[r2SCAN+rVV10] ZrOSe (R-3m, no. 166): ρ = 5.73 g/cm3, crystal binding energy relative to isolated atoms = 6.47 eV per atom
[r2SCAN] Ni2In3 (P-3m1): ρ = 8.72 g/cm3, decomposition energy (negative if stable) = -21 meV atom⁻¹, crystal binding energy relative to isolated atoms = 3.52 eV per atom, DOS at EF = 0.31 per eV per atom
[r2SCAN+rVV10] Cs2ZnSiS4 (C2, no. 5): ρ = 3.43 g/cm3, decomposition energy (negative if stable) = -3 meV atom⁻¹, crystal binding energy relative to isolated atoms = 3.81 eV per atom
[r2SCAN] Ag2VO4 (C2/m, no. 12): mean atomic volume = 13.2 Å3/atom
[r2SCAN] A-type Pr2O3 (P-3m1, no. 164): mean atomic volume = 15.9 Å3/atom [expt.: Pr2O3 (P321): volume = 15.40 Å³/atom (diffraction)]
[HSE06] KTaB2O6 (Pmn2_1, no. 31): theoretical smallest direct gap = 5.55 eV, ρ = 4.09 g/cm3, decomposition energy (negative if stable) = -8 meV atom⁻¹
[r2SCAN] TiV2O5 (C2/c): ρ = 4.60 g/cm3, decomposition energy (negative if stable) = 17 meV atom⁻¹, crystal binding energy relative to isolated atoms = 6.42 eV per atom [expt.: density = 4.536 g/cm³ (berdesinskiite, from X-ray cell)]
[r2SCAN+D3] LaGd3O4Br4 (Amm2, no. 38): formation energy per atom = -3.23 eV per atom